{"formula": "cubic Na2LiCoH6", "sg": "Fm-3m", "xc": "PBEsol", "E_form [eV/atom]": -0.31}
{"formula": "TiNb3Co7Al", "sg": "R3m", "xc": "PBEsol+DMFT", "largest long-lived d-shell local moment in the paramagnetic state [Bohr magnetons]": 0.329, "largest instantaneous d-shell magnetic moment [Bohr magnetons]": 1.760, "QP mass enhancement": 1.365}
{"formula": "rhombohedral Ba2RhAu", "sg": "R3m", "xc": "PET-OMat-S (machine-learned potential)", "remark": "without LO-TO splitting", "highest-frequency Γ mode without LO–TO splitting [1/cm]": 154}
{"formula": "trigonal Hf2Zr2NbS10", "sg": "P3m1", "xc": "HSE06+D3(BJ)", "density of states within about 0.4 eV of the Fermi energy [states/eV per atom]": 0.129}
{"formula": "Bi2O2ClBr", "case": "2D slab, biaxial strain ε_∥ = -2%", "xc": "LDA", "E_vac − E_CBM [eV]": 5.01}
{"formula": "monoclinic La3AsS3", "sg": "P21/m", "case": "uniaxial strain ∥ [001]: -1.6%", "xc": "HSE06", "V/N [Å^3/atom]": 28.8}
{"formula": "tetragonal CrAl", "sg": "I41/amd", "xc": "TASK", "net magnetic moment μ [μ_B/atom]": 1.57}
{"formula": "monoclinic Mn2P2O7 (manganous pyrophosphate)", "sg": "P21/c", "xc": "r2SCAN", "V/N [Å^3/atom]": 11.3, "experiment": "Mn2P2O7 (C2/m): volume 11.45 Å³/atom (diffraction)"}
{"formula": "hexagonal Fe2Si (diiron silicide)", "sg": "P-62m", "case": "at 1.5 GPa", "xc": "mBEEF", "remark": "doubtful: it relaxed to a cell whose proportions differ from the given one's by over 8%", "V/N [Å^3/atom]": 11.3}
{"formula": "orthorhombic Cu6MgGe", "sg": "Cmmm", "case": "ordered variant in P4/mmm", "xc": "HSE06", "density of states within about 0.4 eV of the Fermi energy [states/eV per atom]": 0.220}
{"formula": "tetragonal Ni2Si3", "sg": "P-4c2", "xc": "MACE-MPA-0 (machine-learned potential)", "lowest zone-center optical phonon frequency (negative if imaginary) [1/cm]": -93.29}
{"formula": "Ti2SnMoS8", "sg": "Pmm2", "case": "on the lattice of Ti2VMoS8", "xc": "r²SCAN+rVV10", "reflectivity at 589 nm [%]": 32.95, "optical constant n at 589 nm": 2.993, "optical constant n at 193 nm": 1.918, "optical constant k at λ = 193 nm": 1.886}